At the HSE06 hybrid DFT level, Na2AgAs (Cmcm, no. 63) shows a calculated energy gap of 1.24 eV.

At the HSE06 hybrid DFT level, LiFeAlH6 (P63, no. 173) shows a calculated energy gap of 3.50 eV.

According to r2SCAN meta-GGA, ScPt7Si2 (I4/mmm, no. 139) has a calculated energy gap of 0.00 eV.

At the G0W0 with spin-orbit coupling level, orthorhombic LaScO3 (Pnma) shows a calculated energy gap of 6.97 eV. When LaScO3 (Pnma) is measured, the band gap is 6.0 eV (onset of optical conductivity).

At the HSE06 hybrid DFT level, FeC6N2H6S2Cl2 (C2/c, no. 15) shows a calculated energy gap of 3.00 eV.

According to r²SCAN+U, Cu6CrO8 (Fm-3m, no. 225) has a calculated energy gap of 0.74 eV.

According to HSE06 hybrid DFT, Bi6MoO12 (R-3) has a calculated energy gap of 2.70 eV.

According to r2SCAN meta-GGA, CdInAsS (R3m, no. 160) has a calculated energy gap of 0.53 eV.

At the G0W0 with spin-orbit coupling level, ordered Cd0.8Zn0.2Te (I-4, no. 82) shows a calculated energy gap of 1.63 eV. Experiment gives Cd0.8Zn0.2Te (alloy, F-43m) a band gap of 1.57 eV (300 K, optical transmission cut-on).

At the G0W0 with spin-orbit coupling level, ordered GeTe0.5Se0.5 (R-3m, no. 166) shows a calculated energy gap of 0.36 eV.

At the HSE06 hybrid DFT level, Ruddlesden–Popper K2SrTa2O7 shows a calculated energy gap of 3.61 eV. In the lab, K2SrTa2O7 (I4/mmm) shows an optical gap of 3.8 eV (roughly, at an unstated temperature, by diffuse reflectance, on a powder).

According to HSE06 hybrid DFT, NbV3O8 (Cmmm, no. 65) has a calculated energy gap of 1.55 eV.

At the r2SCAN meta-GGA level, CeNi2Sn2 (P4/nmm, no. 129) shows a calculated energy gap of 0.00 eV. Experimentally, it has a band gap of 0 eV (CaBe2Ge2 type, a metal, no gap).

According to r²SCAN+rVV10, CrSCl (chromium sulfide chloride) (Pmmn, no. 59) has a calculated energy gap of 1.00 eV.

At the r2SCAN meta-GGA level, MgAl10O16 (R3m, no. 160) shows a calculated energy gap of 5.54 eV.

According to r2SCAN meta-GGA, Mg3N2 (magnesium nitride) (I4/mmm, no. 139) has a calculated energy gap of 0.77 eV. When Mg3N2 (anti-bixbyite, Ia-3) is measured, the band gap is 2.8 eV.

According to HSE06 hybrid DFT, Zr3WN6 (Ia-3) has a calculated energy gap of 1.86 eV.

At the HSE06 hybrid DFT level, wurtz-stannite Li2CdGeO4 shows a calculated energy gap of 4.18 eV.

At the DD-RSH-CAM level, MgBeSi2P4 (I-4) shows a calculated energy gap of 2.09 eV.

According to r²SCAN+rVV10, Sr(SH)I (P21/m, no. 11) has a calculated energy gap of 3.86 eV.

At the r2SCAN meta-GGA level, Fe3Co4Ga (P4/mmm, no. 123) shows a calculated energy gap of 0.00 eV.

At the r²SCAN+rVV10 level, NiH6C4O6 (P21/c, no. 14) shows a calculated energy gap of 3.38 eV.

At the GW (G0W0 from r²SCAN) level, calcite-type scandium borate shows a calculated energy gap of 7.59 eV.

According to HSE06 hybrid DFT, CeNiBi (F-43m) has a calculated energy gap of 0.48 eV.

At the GW (G0W0 from r²SCAN) level, MgHfO3 (R3c) (start: r²SCAN) shows a calculated energy gap of 7.75 eV.

At the GW (G0W0 from HSE06) level, Cd3BeTe4 (P-43m) shows a calculated energy gap of 2.53 eV.

According to HSE06 hybrid DFT, monoclinic Gd2MoO6 has a calculated energy gap of 3.46 eV. Measurements on it find a band gap of 3.28 eV (powder, absorption edge from reflection spectrum).

At the r2SCAN meta-GGA level, CuMn2S4 (Fd-3m) shows a calculated energy gap of 0.00 eV.

At the r2SCAN meta-GGA level, Ba4ZnSi3 (Pmm2) shows a calculated energy gap of 0.00 eV.

According to HSE06 hybrid DFT, ordered Hf0.875Zr0.125O2 (P-1, no. 2) has a calculated energy gap of 5.59 eV.

At the HSE06 with spin-orbit coupling level, Li3YBi2 (P-3m1, no. 164) shows a calculated energy gap of 0.00 eV.

At the r2SCAN meta-GGA level, Sr2BeN2 (C2/m) shows a calculated energy gap of 0.87 eV.